First-principles data

caesium tetrafluoroborate in I4_1/amd
functional: DFT-r2SCAN
volume: 17.0 A^3/atom
experiment: CsBF4 (Pnma): volume 18.12 Å³/atom (diffraction)

Zr4Si3Sb5 in P-4m2
functional: r2SCAN+rVV10
volume: 21.1 A^3/atom

CaMgAsH in P3m1
functional: DFT-r2SCAN
volume: 19.6 A^3/atom

Ta3W5ReRu in P4mm
functional: DFT-r2SCAN
volume: 16.1 A^3/atom

Pb2InTaO6 in R3
functional: DFT-HSE06
volume: 13.9 A^3/atom

SrAu2GeS4 in I222
functional: DFT-PBE
volume: 25.6 A^3/atom

kesterite copper cadmium germanium sulfide
functional: DFT-r2SCAN
volume: 19.8 A^3/atom
experiment: Cu2CdGeS4 (Pmn21): volume 19.85 Å³/atom (diffraction)

PbLa2S4 in Cc
functional: r2SCAN+rVV10
volume: 24.1 A^3/atom

LiCaCl3 in R3c
functional: r2SCAN+rVV10
volume: 22.8 A^3/atom

NdInS2 in Fd-3m
functional: r2SCAN+rVV10
volume: 27.1 A^3/atom

platinum digermanide in Pnnm
functional: DFT-r2SCAN
volume: 17.7 A^3/atom
experiment: volume 17.39 Å³/atom (diffraction)

1T-zirconium ditelluride in P-3m1
functional: DFT-r2SCAN
volume: 32.5 A^3/atom